DFT results

compound & space group & system & functional & result & observed \\
\hline
trigonal Pb₂Ge₅Si₅ & P3m1, no. 156 & Bi_Pb (site 2 of 2), sublattice concentration 1/6 & GGA-PBE & electronic density of states near the Fermi level (within about 0.4 eV) 0.159 states/eV per atom & - \\
NbVO4 & I41md & neutral O vacancy (next to 1 Nb and 2 V), 36-atom cell & GGA-PBEsol & mean radial displacement of the defect's first coordination shell (positive outward) 0.369 Å; maximum displacement of a host atom from its unrelaxed position 0.447 Å & - \\
monoclinic Zn₂SiGeN₄ & Pc, no. 7 & - & GGA-PBEsol & calculated energy gap 2.83 eV & - \\
monoclinic TaNbO₅ & Pm, no. 6 & N_O (next to 2 Ta), sublattice concentration 1/20 & HSEsol & calculated width of the largest electronic gap close to E_F 2.163 eV; calculated occupied-unoccupied gap 2.163 eV; total spin moment m_s of the cell 1 μ_B; largest atomic spin magnetic moment 0.635 μ_B & - \\
MgS & P63mc & - & DFT-LDA & mean atomic volume 21.9 A^3/atom & MgS (Fm-3m): volume 17.61 Å³/atom (diffraction) \\
rhombohedral InAlO₃ & R32, no. 155 & N_O (next to 2 Al and 2 In), sublattice concentration 1/24 & GGA-PBEsol & total spin moment m_s of the cell 1 μ_B; largest atomic spin magnetic moment 0.521 μ_B & - \\
2H-WS2 & P63/mmc & sheet, 2 layers & rev-vdW-DF2 & electron affinity 4.14 eV & WS2 (R3m): electron affinity 3.62 eV (film, 1 layer, inverse photoemission with UPS) \\
trigonal Hf₂SSeTe₂ & P3m1, no. 156 & N_S, sublattice concentration 1/4 & optB88-vdW & electronic density of states near the Fermi level (within about 0.4 eV) 0.202 states/eV per atom & - \\